First-principles data

When Ba3GaPO7 [P6_3mc] is calculated with r2SCAN meta-GGA, the cell volume per atom is 18.0 Å3/atom.

When alpha-CsSnI3 [Pm-3m] is calculated with PBEsol+D3(BJ), the cell volume per atom is 44.3 Å3/atom. When CsSnI3 (Pnma) is measured, the volume is 43.59 Å³/atom (300 K, diffraction).

When BaIn2SbP [P6_3mc] is calculated with MACE-MPA-0 (machine-learned potential), the cell volume per atom is 33.0 Å3/atom.

When Zr2Ta3N5 [I4/mmm] is calculated with DFT (PBEsol), the cell volume per atom is 11.0 Å3/atom.

We ran PET-OMat-S (machine-learned potential) on Co2Ni3Si10 [Immm] ((001)-plane biaxial strain: -1%) and found that its cell volume per atom is 12.9 Å3/atom.

When CuAu-I ordered InGaAs2 ((001)-plane biaxial strain: -1.5%) is calculated with DFT (PBE), the cell volume per atom is 26.2 Å3/atom.

We ran SevenNet-0 (machine-learned potential) on HfMoN2 [P-3m1] and found that its cell volume per atom is 10.9 Å3/atom.

We ran DFT (PBEsol) on Mn3NCl3 [Pm-3m] and found that its cell volume per atom is 16.0 Å3/atom.

When CeRu4P12 [Im-3] is calculated with MACE-MPA-0 (machine-learned potential), the cell volume per atom is 15.5 Å3/atom.

When Mg2TlAlCl8 [Cmmm] is calculated with DFT (PBEsol), the cell volume per atom is 25.7 Å3/atom.

We ran rev-vdW-DF2 on Sc2GeSb2Se7 [P-3m1] ((0001)-plane biaxial strain: -1.5%) and found that its cell volume per atom is 24.8 Å3/atom.

We ran revPBE on SiWO5 [I4mm] (under an applied pressure of 3 GPa) and found that its cell volume per atom is 14.9 Å3/atom.

When α-quartz SiO2 [P3221] (-3% biaxial strain in the (0001) plane) is calculated with non-SCC DFTB (tight binding), the cell volume per atom is 11.6 Å3/atom. Experiment gives unstrained SiO2 (P3121) a volume of 12.62 Å³/atom (diffraction).

When TiMoCN [P3m1] is calculated with CHGNet 0.3.0 (machine-learned potential), the cell volume per atom is 10.3 Å3/atom.

When TaMn2 Laves phase ((0001)-plane biaxial strain: +1.6%) is calculated with CHGNet 0.3.0 (machine-learned potential), the cell volume per atom is 13.2 Å3/atom. As measured, unstrained TaMn2 (P63/mmc) has a volume of 13.26 Å³/atom (diffraction).

We ran PET-MAD-S 1.6 (machine-learned potential) on Hf2TiC3 [I4/mmm] and found that its cell volume per atom is 11.8 Å3/atom.

When HfNb7N8 [Pmmm] is calculated with DFT (PBEsol), the cell volume per atom is 10.6 Å3/atom.

We ran DFT (PBEsol) on Al3Ta3As8 [P-6] and found that its cell volume per atom is 23.7 Å3/atom.

When AgCuBr2 [P3m1] is calculated with GFN1-xTB (tight binding), the cell volume per atom is 27.7 Å3/atom.

We ran PET-MAD-S 1.6 (machine-learned potential) on K2ScBO4 [F-43m] and found that its cell volume per atom is 15.1 Å3/atom.

When Au3Cu3Sn2 [P-6m2] is calculated with r2SCAN meta-GGA, the cell volume per atom is 17.0 Å3/atom.

We ran PET-OMat-S (machine-learned potential) on GeSi3O8 [P2/m] (ε_[100] = -3.6%, uniaxial) and found that its cell volume per atom is 8.3 Å3/atom.

We ran DFT (PBE) on AlScO3 [Pm-3m] and found that its cell volume per atom is 9.7 Å3/atom. Experimentally, AlScO3 (Pnma) has a volume of 9.30 Å³/atom (293 K, diffraction).

We ran PBE+D3(BJ) on cubic LaAlO3 [Pm-3m] ((111)-plane biaxial strain: +4.5%) and found that its cell volume per atom is 11.6 Å3/atom. When unstrained LaAlO3 (Pm-3m) is measured, the volume is 11.08 Å³/atom (diffraction).